Task: estimate the LDA result for ZrTiPd2Si4 (Pm) (-1% biaxial strain in the (100) plane).
Answer: average DOS within approximately ±0.2 eV of the Fermi level 0.317 states/eV per atom

Task: estimate the PBEsol result for ordered MgS0.5Se0.5 (P-4m2, tetragonal) (+1% [110] uniaxial strain) (remark: without LO-TO splitting).
Answer: maximum zone-center phonon frequency (no LO-TO splitting) 324 cm⁻¹

Task: estimate the PBEsol result for LiMoNaO6Ti (R3, rhombohedral).
Answer: calculated Eg^dir 2.407 eV

Task: estimate the PBE result for CGeLi4S6 (Cm, monoclinic).
Answer: G_VRH 10.39 GPa, Hill-averaged Young's modulus 27.42 GPa, ν (Hill average) 0.320, longitudinal sound speed in the polycrystalline material 4.352 km/s and polycrystalline transverse sound velocity 2.241 km/s

Q: What does CHGNet 0.3.0 (machine-learned potential) give for W3MoO12 (Pmmm) (+1% uniaxial strain along [100])?
A: The mean atomic volume is 14.5 Å³ per atom.

Task: estimate the PBE result for Y4HfZrO10 (Amm2).
Answer: ΔEf -3.58 eV atom⁻¹

Task: estimate the PBE result for ordered AgCl0.5Br0.5 (R-3m, rhombohedral) (+3% equibiaxial strain in (0001)).
Answer: length of lattice vector a 4.176 Å, c-axis lattice parameter 18.90 Å, crystal density 5.779 g/cm^3, average nearest-neighbor distance 2.864 Å, minimum first-shell distance around Cl 2.847 Å and maximum first-shell bond length around chlorine 2.847 Å

Q: What does GLLB-SC give for Ge2SbScSe5 (P3m1, trigonal)?
A: The hole effective mass (harmonic mean over directions) is 0.775 m_0.

Task: estimate the PBE result for InO6ScY2 (R3, rhombohedral) (remark: doubtful: it includes the strain energy of another functional's geometry).
Answer: ΔEf -3.01 eV atom⁻¹

Q: What does PBEsol give for MgSiO3 (C2/m)?
A: The mean atomic volume is 9.2 Å³ per atom.
Experiment gives MgSiO3 (Pbca) a volume of 10.40 Å³/atom (diffraction).

Task: estimate the PBE result for Mg2O6SiTi (R3, rhombohedral) (under uniaxial strain of +3% in the [0001] direction, other dimensions fixed) (remark: without LO-TO splitting).
Answer: maximum zone-center phonon frequency (no LO-TO splitting) 694 cm⁻¹

Task: estimate the AM05 result for ordered In0.5Ga0.5N (P3m1, trigonal) (+3% equibiaxial strain in (11-20)).
Answer: calculated band gap 0.00 eV
As measured, In0.5Ga0.5N (alloy, wurtzite, P63mc) has a band gap of 1.75 eV (film, 295 K, optical absorption).

Q: What does PBEsol+D3(BJ) give for Ag5In3O4 (P2, monoclinic) (remark: doubtful: it includes the strain energy of another functional's geometry)?
A: The ΔEf is -0.22 eV atom⁻¹.

Q: What does PBEsol give for Fe2Ni3Pt3 (P4mm, tetragonal)?
A: The ΔEf is -0.12 eV atom⁻¹.

Q: What does PBE give for ordered Si0.5Sn0.5 (Cm, monoclinic)?
A: The ΔEf is 0.34 eV atom⁻¹.

Q: What does PBE give for Co3Mg2O5 (I-4m2, tetragonal) (at 12 gigapascals)?
A: The mean atomic volume is 10.9 Å³ per atom.